With DFT (PBE), we obtain for 3R-silver nickel oxide (space group R3̄m) a site magnetic moment (max.) of 0.67 μB, a J_s of 0.00 T, an abs(P(E_F)) of 0.0 % and an E(lowest non-FM order) − E(FM) of -6 meV per magnetic atom. Experimentally, AgNiO2 (2H hexagonal, charge-ordered sqrt3 x sqrt3 cell, P6322) has an ordered moment of 1.522 μB (for Ni, 4 K, neutron powder diffraction).